First-principles data

WC gives HfNbTi2O8 (space group Cmm2) (remark: doubtful: it includes the strain energy of another functional's geometry) a formation energy per atom of -3.19 eV/atom.
r2SCAN predicts that trigonal WMo<sub>2</sub>N<sub>3</sub> (space group P-3m1) (+2% strain applied along the [0001] axis) has a DOS within ~0.4 eV of E<sub>F</sub> of 0.475 states/eV per atom, an E<sub>strain</sub> of 7.563 meV/atom and a uniaxial stress (+ tensile, − compressive) of 12.15 GPa.
MACE-MPA-0 (machine-learned potential) predicts that Al4GeO8 (space group C2/m) has a lowest zone-centre optic mode frequency (negative when imaginary) of 156.9 cm^-1.
HSE06 gives rhombohedral KCu<sub>3</sub>O<sub>2</sub> (space group R-3m) a computed energy gap of 3.01 eV.
MACE-MPA-0+D3(BJ) (machine-learned potential) gives trigonal GeSSe (space group P3m1) a G<sub>VRH</sub> of 18.82 GPa, an E<sub>VRH</sub> of 49.36 GPa, an elastic modulus C<sub>11</sub> of 127.4 GPa, an elastic modulus C<sub>12</sub> of 53.94 GPa, an elastic modulus C<sub>13</sub> of 13.73 GPa and an elastic modulus C<sub>33</sub> of 44.82 GPa.
LDA gives PtAgCuAl (space group Pmmm) a V/N of 13.9 Å^3/atom.
r2SCAN gives orthorhombic Sn<sub>5</sub>Ge<sub>3</sub>O<sub>8</sub> (space group Imm2) (biaxially strained by +2.25% in the (001) plane) an effective mass of electrons of 0.27 m_e.
vdW-DF-C09 gives α-quartz silica (space group P3<sub>2</sub>21) a V/N of 11.7 Å^3/atom. When it is measured, the volume is 12.58 Å³/atom (diffraction).
LDA predicts that orthorhombic Cs<sub>2</sub>Ga<sub>2</sub>Br<sub>3</sub>Cl<sub>3</sub> (space group Fmm2) has a direction-averaged hole mass m<sub>h</sub> (harmonic mean) of 0.479 m_e.
PBE gives a 2D form of TiHfPTe<sub>2</sub> a DOS within ~0.2 eV of E<sub>F</sub> of 0.440 states/eV per atom.
LDA predicts that monoclinic WMo<sub>3</sub>O<sub>12</sub> (space group Pm) (remark: doubtful: it includes the strain energy of another functional's geometry) has a formation energy per atom of -2.27 eV/atom.
PBEsol gives hexagonal Pd<sub>3</sub>Co<sub>3</sub>GeSi<sub>2</sub> (space group P-6) (antiferromagnetic order between adjacent (0001) planes) a magnetic moment of 0.00 μB per atom.
PBE0 gives rhombohedral Cs<sub>6</sub>OBr<sub>4</sub> (space group R-3c) (biaxially strained by -0.75% in the (10-10) plane) a computed energy gap of 3.83 eV.
PBE predicts that rocksalt zirconium nitride (+3% strain along the [001] axis, no transverse cell relaxation) has a total density of states (TDOS) at E<sub>F</sub> of 0.356 states/eV per atom, a ⟨v<sub>F</sub>⟩ of 9.589 10⁵ m/s, an E<sub>strain</sub> of 15.80 meV/atom and a uniaxial stress (+ tensile, − compressive) of 13.22 GPa.
PBE gives orthorhombic Cs<sub>2</sub>Ge<sub>2</sub>Br<sub>3</sub>I<sub>3</sub> (space group Pmmm) a lowest zone-centre optic mode frequency (negative when imaginary) of -139.3 cm^-1.
PW91 predicts that B2 TiFe (at 8 GPa) has a computed energy gap of 0.00 eV. Experimentally, TiFe (CsCl type, Pm-3m) at ambient pressure has a band gap of 0 eV (a metal, no gap).